With optB88-vdW, we obtain for HfPdCoSi<sub>2</sub> (No. 119) a cell volume per atom of 14.6 Å³/atom. With optB86b-vdW, we obtain for HgMg3Se4 (P-43m) a cell volume per atom of 27.2 Å³/atom. With r²SCAN, we obtain for Cu<sub>3</sub>AsSe<sub>2</sub>S<sub>2</sub> (No. 35) a cell volume per atom of 19.8 Å³/atom. Calculations on ZrIrGa5 (P4/mmm) with r2SCAN+SOC yield a cell volume per atom of 17.0 Å³/atom. With PBEsol, we obtain for Si<sub>4</sub>CGe<sub>3</sub> (No. 38) (3 GPa) a cell volume per atom of 17.8 Å³/atom. Calculations on Pb3SSe2 (I4/mmm) with PET-MAD-S 1.6 (machine-learned potential) yield a cell volume per atom of 28.6 Å³/atom. Calculations on InGa2N2Sb (Imm2) with PBEsol yield a cell volume per atom of 18.4 Å³/atom. Measurements on NbAu2 (P6/mmm) at ambient pressure find a volume of 16.69 Å³/atom (diffraction). Calculations on NbAu<sub>2</sub> (No. 191) (12 GPa) with optB88-vdW yield a cell volume per atom of 16.6 Å³/atom. Calculations on Ag<sub>2</sub>CdGeTe<sub>2</sub>Se<sub>2</sub> (No. 5) with PBE0 yield a cell volume per atom of 29.3 Å³/atom. With r²SCAN, we obtain for Cr<sub>2</sub>Ir (No. 227) a cell volume per atom of 12.1 Å³/atom. In the lab, WO3 (P21/c) at ambient pressure shows a volume of 13.24 Å³/atom (diffraction). With r²SCAN, we obtain for orthorhombic WO<sub>3</sub> (No. 60) (6 GPa) a cell volume per atom of 12.4 Å³/atom. With r2SCAN+D4, we obtain for LaSbO4 (C2/c) a cell volume per atom of 13.8 Å³/atom.